PBE run on hcp Ag [P63/mmc] (remark: without LO-TO splitting) finished: maximum zone-center phonon frequency (no LO-TO splitting) = 165 cm⁻¹
PBE run on LiAuO [I4/mmm] (remark: doubtful; without LO-TO splitting) finished: maximum zone-center phonon frequency (no LO-TO splitting) = 533 cm⁻¹
PET-MAD-S 1.6 (machine-learned potential) run on GeHf2N4 [I-42d] (remark: without LO-TO splitting) finished: maximum zone-center phonon frequency (no LO-TO splitting) = 813 cm⁻¹
PBEsol run on Th3Si2 [P4/mbm], -1% biaxial strain in the (100) plane (remark: without LO-TO splitting) finished: maximum zone-center phonon frequency (no LO-TO splitting) = 351 cm⁻¹
PBE run on NbFeSb half-Heusler (remark: without LO-TO splitting) finished: maximum zone-center phonon frequency (no LO-TO splitting) = 256 cm⁻¹
PET-OMat-S (machine-learned potential) run on CdZn3O4 [P3m1] (remark: without LO-TO splitting) finished: maximum zone-center phonon frequency (no LO-TO splitting) = 542 cm⁻¹
PBE+D3(BJ) run on ZrPtSe4 [P2/c], -0.5% biaxial strain in the (100) plane (remark: without LO-TO splitting) finished: maximum zone-center phonon frequency (no LO-TO splitting) = 260 cm⁻¹
PBE+D3(BJ) run on WSSe [R3m], +1.5% biaxial strain in the (0001) plane, other dimensions held (remark: without LO-TO splitting) finished: maximum zone-center phonon frequency (no LO-TO splitting) = 410 cm⁻¹; vs experiment: WSSe (Janus 2H-type monolayer, P3m1): highest zone-centre phonon 420 cm⁻¹ (monolayer, 298 K, Raman)
PBEsol run on Zn2SSe [Pmn21], +0.8% biaxial strain in the (010) plane (remark: without LO-TO splitting) finished: maximum zone-center phonon frequency (no LO-TO splitting) = 314 cm⁻¹
r2SCAN run on AlPO4 [I-4], -1.5% biaxial strain in the (001) plane (remark: without LO-TO splitting) finished: maximum zone-center phonon frequency (no LO-TO splitting) = 1109 cm⁻¹
PET-OMat-S (machine-learned potential) run on Pb2Cd2S3Se [P3m1] (remark: without LO-TO splitting) finished: maximum zone-center phonon frequency (no LO-TO splitting) = 266 cm⁻¹
r2SCAN run on HfSn3O8 [C222], on the lattice of HfTi3O8 (remark: without LO-TO splitting) finished: maximum zone-center phonon frequency (no LO-TO splitting) = 953 cm⁻¹
PBE+D3(BJ) run on GaBNP [P-6m2], +1% biaxial strain in the (0001) plane, other dimensions held (remark: without LO-TO splitting) finished: maximum zone-center phonon frequency (no LO-TO splitting) = 929 cm⁻¹
PET-MAD-S 1.6 (machine-learned potential) run on wurtzite ZnO, +0.5% uniaxial strain along [11-20] (remark: without LO-TO splitting) finished: maximum zone-center phonon frequency (no LO-TO splitting) = 543 cm⁻¹; vs experiment: unstrained ZnO (P63mc): highest zone-centre phonon 551.7 cm⁻¹ (single crystal, 10 K, inelastic neutron scattering)
PET-MAD-S 1.6 (machine-learned potential) run on La3Pt3As4 [I-43d] (remark: without LO-TO splitting) finished: maximum zone-center phonon frequency (no LO-TO splitting) = 170 cm⁻¹
PBE run on CoAgAl2 [P4/mmm] (remark: without LO-TO splitting) finished: maximum zone-center phonon frequency (no LO-TO splitting) = 341 cm⁻¹